Computed values

crystal  space group  case  experimental value  functional  remark  result
rhombohedral ordered Si0.5Ge0.5  R3m, #160  +2.4% biaxial strain parallel to (0001)  -  GFN1-xTB (tight binding)  -  lowest optical phonon at the zone centre (negative if imaginary) 76.35 cm⁻¹
tetragonal PrOCl  P4/nmm, #129  -3% biaxial strain parallel to (001)  -  SevenNet-0 (machine-learned potential)  -  energy relative to the unstrained cell 13.10 meV/atom; mean in-plane stress, positive in tension -3.661 GPa
L12 Pt3Ag  -  -  volume = 14.83 Å³/atom (diffraction)  LAK  -  volume 16.6 Å³ per atom
monoclinic ordered Ge0.5Si0.5O2  P2_1/c, #14  uniaxial strain ε = +0.5% along [010]  -  DFT-PBEsol  -  volume 8.6 Å³ per atom
InGaN2  P3m1  +1.2% biaxial strain in the (0001) plane  -  MACE-MPA-0 (machine-learned potential)  -  energy relative to the unstrained cell 2.907 meV/atom; mean in-plane stress, positive in tension 2.754 GPa
orthorhombic Mn3FePd3Ni  Imm2, #44  uniaxial strain ε = +1.5% along [100]  -  DFT (r2SCAN)  not the ground state  density of states within about 0.2 eV of the Fermi level 0.493 states/eV per atom; spin polarisation near the Fermi level -45.96 %; largest spin moment on one atom 3.959 μB
beta-GaN  -  at 1.5 GPa  -  DFT (LDA)  -  enthalpy relative to the P63/mmc structure -487.9 meV/atom
monoclinic HfSi5Ge5C  Cm, #8  -  -  LAK  -  computed smallest direct gap 0.930 eV
monoclinic HgMg7S6Se2  Cm, #8  -  -  DFT-PBE  -  mean distance from the Mg site to its 4 nearest neighbours 2.502 Å
In2Ga3AlSb6  P3m1  -  -  PET-OMAD-S+D3(BJ) (machine-learned potential)  -  volume 29.5 Å³ per atom
orthorhombic ordered Zr0.75Hf0.25O2  Amm2, #38  +0.75% biaxial strain parallel to (001)  -  DFT-PBEsol  -  volume 11.2 Å³ per atom
orthorhombic TiW2NbSi4  Pmm2, #25  uniaxial strain ε = +0.8% along [100]  -  PET-OMat-S (machine-learned potential)  -  volume 15.3 Å³ per atom